Simulation summary

Calculations on Br2 Se1 Si1 (space group C2/m, no. 12) with rSCAN (remark: doubtful: it includes the strain energy of another functional's geometry) yield a formation enthalpy of -0.2 eV atom⁻¹.
Calculations on Ge1 H2 O4 Pb1 (space group I-42d, no. 122) with vdW-DF-cx yield a direction-averaged hole mass m_h (harmonic mean) of 1.967 m₀.
Calculations on cubic BaSnO3 with DFT (PBEsol) yield a mass density of 7.153 g/cc, a mean NN distance of 2.237 angstrom, a cell length a of 4.133 angstrom and an average distance from the Ba site to its 12 nearest neighbors of 2.922 angstrom. In experiments on it, the density is 7.24 g/cm³ and a = 4.116 Å (cubic perovskite).
Calculations on hcp Pt (space group P63/mmc) with DFT (r2SCAN) yield a volume per atom of 16 Å³ per atom. Experiment gives Pt (Fm-3m) a volume of 15.09 Å³/atom (diffraction).
With DFT (r2SCAN), we obtain for an atomically thin sheet of S1 Se3 W2 (+1% uniaxial strain in its plane, at right angles to a shortest lattice vector) (remark: doubtful) a CBM depth below vacuum of 3.7 eV.
With DFT (PBEsol), we obtain for In4Al2N5P (space group Cm) a volume per atom of 15 Å³ per atom.
With DFT (r2SCAN), we obtain for TiSiC2 (space group P3m1) a direction-averaged hole mass m_h (harmonic mean) of 0.652 m₀.
Calculations on Cd5 Se1 Te4 (space group R3m, no. 160) with DFT (PBEsol) yield an electron effective mass m* of 0.05 m₀.
With DFT (r2SCAN), we obtain for Ga1 Mg1 N4 Sc1 Sn1 (space group Pm, no. 6) a direction-averaged hole mass m_h (harmonic mean) of 0.753 m₀, a shear modulus (VRH average) of 62.51 GPa and a VRH-averaged elastic modulus E of 164.2 GPa.
Calculations on As2 Ga2 Sr1 (space group P21/c, no. 14) (-3% biaxial strain in the (001) plane) with DFT (PBEsol) yield an electron effective mass m* of 0.28 m₀.
With DFT (PBEsol), we obtain for O13 Ta6 (space group C2/m, no. 12) (+1.6% biaxial strain in the (001) plane) a computed E_g of 0.0 eV.
With DFT (r2SCAN), we obtain for Ga2Al2GeO8 (space group C2/m) (on the lattice of Ga2Al2SiO8) a mean NN distance of 1.780 angstrom and an average distance from the Ge site to its 6 nearest neighbors of 1.880 angstrom.
With PBE+D3(BJ), we obtain for S1 Se1 Zr1 (space group P3m1, no. 156) a computed E_g of 0.4 eV. Experimentally, S1 Se1 Zr1 (alloy, P-3m1) has a band gap of 1.32 eV (optical absorption).
With LAK, we obtain for Ag2 Al2 Co1 (space group R-3m, no. 166) (no spin) (remark: doubtful: it includes the strain energy of another functional's geometry) a total energy with respect to the ferromagnetically initialised solution of 224.8 meV per Co atom.
With DFT (PBE), we obtain for Ga1 N2 Sc1 (space group R-3m, no. 166) (remark: without LO-TO splitting) a top zone-centre optical mode of 620 1/cm.
With PET-OMat-S (machine-learned potential), we obtain for Ti2NbTa2C5 (space group R3m) a volume per atom of 11 Å³ per atom.
With PET-OMat-S (machine-learned potential), we obtain for Al2 As3 Ga2 Sb1 (space group R3m, no. 160) (+4.5% biaxial strain in the (11-20) plane) a volume per atom of 27 Å³ per atom.
Calculations on NbW (space group Cmmm) (at 3 GPa) with DFT (PBE) yield a lowest optical phonon frequency at Γ (imaginary shown as negative) of 164.3 1/cm.
Calculations on Fe4 Hf1 Ta1 (space group P63mc, no. 186) with PET-OMat-S (machine-learned potential) yield a volume per atom of 13 Å³ per atom.
With DFT (PBE), we obtain for willemite-II Si3N4 (-1% biaxial strain in the (111) plane) (remark: doubtful) an electron effective mass m* of 0.73 m₀. As measured, Si3N4 (amorphous) has an electron mass of 0.5 m_e (film, approximate value).
Calculations on Cd1 O4 Sn2 Zn1 (space group P4mm, no. 99) with optB88-vdW+U yield a computed E_g of 1.1 eV.
Calculations on CoZnTe2 (space group P-3m1) (-0.75% uniaxial strain along [11-20]) with RPBE yield an electronic density of states near the Fermi level (within about 0.2 eV) of 0.744 states/eV per atom, an average Fermi velocity of 4.005 10⁵ m/s, an E_strained − E_unstrained of 0.321 meV per atom and a uniaxial stress σ (positive in tension) of -0.602 GPa.
Calculations on Ga1 O3 Sc1 (space group R32, no. 155) with DFT (PBE) (remark: without LO-TO splitting) yield a top zone-centre optical mode of 625 1/cm.
With DFT (PBE), we obtain for Ge1 Mn1 O4 (space group Cmmm, no. 65) an electron effective mass m* of 0.44 m₀.
With SevenNet-0 (machine-learned potential), we obtain for Al1 As5 Ga6 P2 (space group R3m, no. 160) (+2% uniaxial strain along [0001], other dimensions held) an E_strained − E_unstrained of 3.116 meV per atom and a uniaxial stress σ (positive in tension) of 2.162 GPa.
With GW (G₀W₀@PBE), we obtain for Ge4SSe3 (space group Pm) (+1% uniaxial strain along [010]) a computed smallest direct gap of 1.276 eV.
With DFT (LDA), we obtain for Au1 Mn1 (space group Pm-3m, no. 221) (+0.5% uniaxial strain along [001]) a computed E_g of 0.0 eV. As measured, unstrained Au1 Mn1 (phase not stated) has a band gap of 0 eV (metallic, no gap).
With PBE+U, we obtain for B12 Eu1 La1 (space group P4/mmm, no. 123) a maximum local spin moment of 6.690 Bohr magnetons.
Calculations on K2Fe4GeO9 (space group C2) with PBE+U yield a net magnetic moment μ of 0.0 μB/atom.
Calculations on As2 Ge2 Te5 (space group P-3m1, no. 164) (at 3 GPa) with DFT (LDA) yield a volume per atom of 25 Å³ per atom.
With DFT (PBEsol), we obtain for VN (space group P63/mmc) an electronic density of states near the Fermi level (within about 0.2 eV) of 0.465 states/eV per atom, an average Fermi velocity of 2.757 10⁵ m/s and an E − E_rocksalt of -91.84 meV per atom.
With GFN1-xTB (tight binding), we obtain for Ge1 Sn1 (space group P63mc, no. 186) a volume per atom of 28 Å³ per atom.